{"formula": "HfPt2Ag", "sg": "P4/mmm", "xc": "r²SCAN", "atomic volume [Å³ per atom]": 17.0}
{"formula": "monoclinic Ba2CaMgZn2Se6", "sg": "C2/m", "xc": "LDA", "atomic volume [Å³ per atom]": 24.6}
{"formula": "orthorhombic Ta4GeSn3", "sg": "Cmmm", "xc": "PBEsol", "atomic volume [Å³ per atom]": 18.7}
{"formula": "rhombohedral MgHg3ZnS5", "sg": "R3m", "xc": "HSE06", "atomic volume [Å³ per atom]": 24.1}
{"formula": "chalcopyrite ZnSnAs2", "sg": "I-42d", "xc": "r²SCAN", "atomic volume [Å³ per atom]": 25.3, "expt.": "volume = 25.04 Å³/atom (diffraction)"}
{"formula": "orthorhombic MgZn2Se2Te", "sg": "Cmc21", "xc": "PBEsol", "atomic volume [Å³ per atom]": 25.5}
{"formula": "NaAgC2", "sg": "P-6m2", "xc": "r²SCAN", "atomic volume [Å³ per atom]": 21.8}
{"formula": "HgCd3Se3Te", "sg": "P3m1", "xc": "PBEsol", "atomic volume [Å³ per atom]": 29.7}